{"formula": "CaCs₄F₅", "sg": "I4/m", "xc": "r2SCAN+SOC", "volume per atom [Å^3/atom]": 29}
{"formula": "Ti4NbW3Cu4", "sg": "I4mm", "xc": "DFT (PBEsol)", "volume per atom [Å^3/atom]": 14}
{"formula": "Cd₄PbTe₅", "sg": "Imm2", "xc": "DFT (PBEsol)", "volume per atom [Å^3/atom]": 36}
{"formula": "C₂SiTi", "sg": "P4̄m2", "xc": "DFT (r2SCAN)", "volume per atom [Å^3/atom]": 12}
{"formula": "BaAgI3", "sg": "C2/m", "xc": "hybrid DFT (HSE06)", "volume per atom [Å^3/atom]": 42}
{"formula": "Ge₈MoRu₆W", "sg": "R3", "xc": "DFT (r2SCAN)", "volume per atom [Å^3/atom]": 15}
{"formula": "WIr3", "sg": "Pm-3m", "xc": "DFT (PBEsol)", "volume per atom [Å^3/atom]": 14, "experiment": "WIr3 (P63/mmc): volume 14.35 Å³/atom (diffraction)"}
{"formula": "AgAl₅Co₂Cu₂", "sg": "Cm", "xc": "DFT (PBEsol)", "volume per atom [Å^3/atom]": 14}
{"formula": "K2CdGeSe4", "sg": "I-42m", "xc": "DFT (PBEsol)", "volume per atom [Å^3/atom]": 27}
{"formula": "CaGePRh₂", "sg": "I4mm", "xc": "SevenNet-0 (machine-learned potential)", "volume per atom [Å^3/atom]": 17}
{"formula": "orthorhombic PdS₂", "xc": "rev-vdW-DF2", "volume per atom [Å^3/atom]": 19, "experiment": "volume 18.99 Å³/atom (diffraction)"}
{"formula": "AlW₅", "sg": "C2/m", "xc": "DFT (r2SCAN)", "volume per atom [Å^3/atom]": 16}
{"formula": "InN₂Sc₃Ti₂Zn₂", "sg": "Fmmm", "xc": "DFT (r2SCAN)", "volume per atom [Å^3/atom]": 16}
{"formula": "Ag₂F₈Ti", "sg": "P3̄m1", "xc": "DFT (PBEsol)", "volume per atom [Å^3/atom]": 14}
{"formula": "C₂OZr₆", "sg": "Pnnm", "xc": "DFT (r2SCAN)", "volume per atom [Å^3/atom]": 17}
{"formula": "Y2Co2Zn", "sg": "Immm", "xc": "DFT (r2SCAN)", "volume per atom [Å^3/atom]": 18}
{"formula": "Al₂O₇Si₂", "sg": "P2₁/c", "xc": "rigid-ion Morse (force field)", "volume per atom [Å^3/atom]": 10}
{"formula": "C₅Ca₄FeMnNi", "sg": "Cm", "xc": "DFT (r2SCAN)", "remark": "doubtful", "volume per atom [Å^3/atom]": 16}
{"formula": "TiTaCo2Al4", "sg": "Pmm2", "xc": "MACE-MPA-0 (machine-learned potential)", "volume per atom [Å^3/atom]": 14}
{"formula": "As₄SiSnZn₂", "sg": "P1", "xc": "DFT (PBEsol)", "volume per atom [Å^3/atom]": 23}
{"formula": "PtSSe", "sg": "P3̄m1", "xc": "optB88-vdW", "volume per atom [Å^3/atom]": 20}
{"formula": "CaNbBi2O8", "sg": "Cmmm", "xc": "DFT (PBEsol)", "volume per atom [Å^3/atom]": 14}
{"formula": "NiZn2Al6", "sg": "P-62m", "xc": "DFT (PBEsol)", "volume per atom [Å^3/atom]": 15}
{"formula": "Ag₆CuPt₇", "sg": "Amm2", "xc": "MACE-MPA-0 (machine-learned potential)", "volume per atom [Å^3/atom]": 16}
{"formula": "BrCsF₆", "sg": "R3̄m", "xc": "DFT (r2SCAN)", "volume per atom [Å^3/atom]": 18, "experiment": "BrCsF6 (R-3): volume 17.48 Å³/atom (diffraction)"}
{"formula": "Hf5Ti3Mo6", "sg": "Pm", "xc": "DFT (PBEsol)", "volume per atom [Å^3/atom]": 17}
{"formula": "CuNaPRb", "sg": "P2₁/m", "xc": "hybrid DFT (HSE06)", "volume per atom [Å^3/atom]": 27}
{"formula": "LaScNi2Sn2", "sg": "P-3m1", "xc": "DFT (PBEsol)", "volume per atom [Å^3/atom]": 20}
{"formula": "FrLi3S2", "sg": "P-3m1", "xc": "DFT (PBEsol)", "volume per atom [Å^3/atom]": 32}
{"formula": "Al₄CoRh₅", "sg": "P4/mmm", "xc": "DFT (PBEsol)", "volume per atom [Å^3/atom]": 13}
{"formula": "Hf3Zr3Fe8In2", "sg": "Cm", "xc": "DFT (PBEsol)", "volume per atom [Å^3/atom]": 15}
{"formula": "Al₇Cr₂Ga₅Ti₂", "sg": "I4̄2m", "xc": "MACE-MPA-0 (machine-learned potential)", "volume per atom [Å^3/atom]": 15}